Task: estimate the r²SCAN result for YSGG (Y$_3$Sc$_2$Ga$_3$O$_{12}$) (Ia-3d, no. 230).
Answer: static dielectric constant 14.7
Experiment gives it a static permittivity of 12.94 (two-terminal capacitance).

Q: What does r²SCAN give for NaSeO$_2$F (Cc, no. 9)?
A: The static dielectric constant is 7.2.

Task: estimate the r²SCAN result for magnesium hexafluorozirconate (MgZrF$_6$) (R-3, no. 148).
Answer: static dielectric constant 5.6

Q: What does r2SCAN+rVV10 give for ThSe2 (Pnma)?
A: The static dielectric constant is 26.6.

Q: What does r²SCAN give for KBO2 (R-3c)?
A: The static dielectric constant is 5.4.

Q: What does r²SCAN give for ordered Rb$_{0.5}$Na$_{0.5}$MgF$_3$ (P4mm, no. 99)?
A: The static dielectric constant is 14.2.

Task: estimate the r2SCAN+rVV10 result for SbAsO$_3$ (Cc, no. 9).
Answer: static dielectric constant 8.3

Q: What does r2SCAN+rVV10 give for Hg$_3$Tl$_2$SeS$_3$ (Cc, no. 9)?
A: The static dielectric constant is 20.8.

Task: estimate the r2SCAN+rVV10 result for Hf$_2$Sc$_3$KCs$_2$S$_{10}$ (Cm, no. 8).
Answer: static dielectric constant 14.1

Task: estimate the r²SCAN result for rubidium hexafluorostannate (Rb$_2$SnF$_6$) (P-3m1, no. 164).
Answer: static dielectric constant 6.3

Task: estimate the r²SCAN result for orthorhombic perovskite strontium hafnate (Pnma, no. 62).
Answer: static dielectric constant 29.5
Experimentally, it has a static permittivity of 31 (ceramic, at 1 MHz).

Q: What does r²SCAN give for hafnium carbodiimide (Hf(CN$_2$)$_2$) (Pbcn, no. 60)?
A: The static dielectric constant is 11.7.